Mg6CdSn (space group P4/mmm) by SevenNet-0 (machine-learned potential) → E_form -0.09 eV/atom
cubic Cs2AgInBr6 by DFT-PBE → lattice constant a 11.21 Å, ρ 4.562 g/cm^3, mean distance to the closest neighbouring atom 2.995 Å; vs experiment: a = 11 Å (cubic double perovskite, powder, XRD)
SrRuO3 (space group Cmcm), pressurized to 20 GPa by rSCAN (remark: doubtful: the k-mesh, or the interpolation on it, may be too coarse) → total DOS at the Fermi energy 0.325 states/eV per atom
CdBeSeTe (space group P3m1) by PET-OMAD-S (machine-learned potential) → lowest zone-center optical phonon frequency (negative if imaginary) 45.59 cm-1